1. TiMoN2 (P-3m1): SevenNet-l3i5 (machine-learned potential) Hill-averaged shear modulus G_H 84.28 GPa, E_Hill 228.9 GPa, C11 379.9 GPa, C12 222.8 GPa, C13 160.5 GPa, C33 583.0 GPa
2. BaLiAgGeSe4 (I-4): r²SCAN+D3(BJ)-ATM Hill-averaged shear modulus G_H 17.95 GPa, E_Hill 46.91 GPa, maximum phonon frequency at Γ (simulation cell) 326.3 cm^-1, alloy formation enthalpy from the I222 parent compounds BaAg2GeSe4 and BaLi2GeSe4 2.002 meV per atom, ν (Hill average) 0.307, polycrystalline longitudinal sound velocity 3.538 km s⁻¹
3. Co3Ag (Pmmn): EAM (force field) Hill-averaged shear modulus G_H 44.46 GPa, E_Hill 122.0 GPa
4. ordered Sn0.125Ge0.125Si0.75O2 (C2/m): rigid-ion Morse (force field) Hill-averaged shear modulus G_H 137.7 GPa, E_Hill 357.2 GPa, maximum phonon frequency at Γ (simulation cell) 1005 cm^-1, alloy formation enthalpy from the C2/m parent compounds SnSi3O8 and GeSi3O8 9.211 meV per atom, ν (Hill average) 0.297, polycrystalline longitudinal sound velocity 9.970 km s⁻¹
5. ZrGe2Si3N8 (Pm): MACE-MPA-0 (machine-learned potential) Hill-averaged shear modulus G_H 40.21 GPa, E_Hill 111.7 GPa, maximum phonon frequency at Γ (simulation cell) 873.9 cm^-1, alloy formation enthalpy from the Pm parent compounds Ge3Si3N8 and Zr3Si3N8 38.60 meV per atom, ν (Hill average) 0.389, polycrystalline longitudinal sound velocity 7.288 km s⁻¹
6. RbK2TaO8 (I-4): MACE-MPA-0 (machine-learned potential) Hill-averaged shear modulus G_H 12.23 GPa, E_Hill 32.60 GPa, maximum phonon frequency at Γ (simulation cell) 838.1 cm^-1, alloy formation enthalpy from the I-42m parent compounds K3TaO8 and Rb3TaO8 3.207 meV per atom, ν (Hill average) 0.333, polycrystalline longitudinal sound velocity 3.559 km s⁻¹
7. MgScPtSi (P6_3mc): MACE-MPA-0 (machine-learned potential) Hill-averaged shear modulus G_H 52.59 GPa, E_Hill 138.1 GPa, C11 214.5 GPa, C12 128.0 GPa, C13 61.96 GPa, C33 192.9 GPa
8. CoCuSn2 (P-3m1): PET-OMat-S (machine-learned potential) Hill-averaged shear modulus G_H 35.19 GPa, E_Hill 94.06 GPa, C11 135.0 GPa, C12 89.18 GPa, C13 64.55 GPa, C33 155.7 GPa
9. CuSn4 (Ccce): PET-OMat-S (machine-learned potential) Hill-averaged shear modulus G_H 15.05 GPa, E_Hill 40.60 GPa, ν (Hill average) 0.349, polycrystalline longitudinal sound velocity 3.014 km s⁻¹, polycrystalline shear wave velocity 1.451 km s⁻¹, Θ_D (elastic) 166.1 K
10. InGaO3 (R3c): SevenNet-0 (machine-learned potential) Hill-averaged shear modulus G_H 59.21 GPa, E_Hill 157.3 GPa, C11 277.9 GPa, C12 140.9 GPa, C13 92.75 GPa, C33 200.3 GPa
11. ZrBe (C2/m): PET-OMAD-S (machine-learned potential) Hill-averaged shear modulus G_H 47.99 GPa, E_Hill 123.5 GPa, maximum phonon frequency at Γ (simulation cell) 583.4 cm^-1, ν (Hill average) 0.287, polycrystalline longitudinal sound velocity 5.518 km s⁻¹, polycrystalline shear wave velocity 3.016 km s⁻¹
12. cubic perovskite SrSnO3: DFT-PBE Hill-averaged shear modulus G_H 87.98 GPa, E_Hill 218.9 GPa, C11 276.7 GPa, C12 75.63 GPa, C44 80.47 GPa, ν (Hill average) 0.244
13. YbZrSi2 (Amm2): MACE-MPA-0 (machine-learned potential) Hill-averaged shear modulus G_H 60.30 GPa, E_Hill 148.1 GPa, ν (Hill average) 0.228, polycrystalline longitudinal sound velocity 5.023 km s⁻¹, polycrystalline shear wave velocity 2.981 km s⁻¹, Θ_D (elastic) 364.5 K
14. ordered Ta0.75Nb0.25 (Fm-3m): MACE-MPA-0 (machine-learned potential) Hill-averaged shear modulus G_H 29.08 GPa, E_Hill 82.91 GPa, maximum phonon frequency at Γ (simulation cell) 171.0 cm^-1, ΔE_mix vs. Im-3m Nb and Im-3m Ta -3.562 meV per atom, ν (Hill average) 0.425, polycrystalline longitudinal sound velocity 3.940 km s⁻¹
15. ordered Al0.5Ga3.5CO4 (P1): MACE-MPA-0 (machine-learned potential) Hill-averaged shear modulus G_H 41.72 GPa, E_Hill 106.8 GPa, maximum phonon frequency at Γ (simulation cell) 715.3 cm^-1, alloy formation enthalpy from the Cmc21 parent compounds Al4CO4 and Ga4CO4 1.737 meV per atom, ν (Hill average) 0.280, polycrystalline longitudinal sound velocity 5.543 km s⁻¹
16. Pd (Fm-3m): DFT-PBE Hill-averaged shear modulus G_H 42.16 GPa, E_Hill 116.8 GPa, C11 200.4 GPa, C12 155.1 GPa, C44 63.86 GPa, ν (Hill average) 0.386; vs lab value: shear modulus 43 GPa (polycrystal), Young's modulus 117 GPa (99.5% purity), C11 227.1 GPa (single crystal, 300 K), C12 176.04 GPa (fcc, single crystal, 300 K, adiabatic), C44 71.7 GPa (single crystal, 300 K, adiabatic), Poisson's ratio 0.39 (fcc)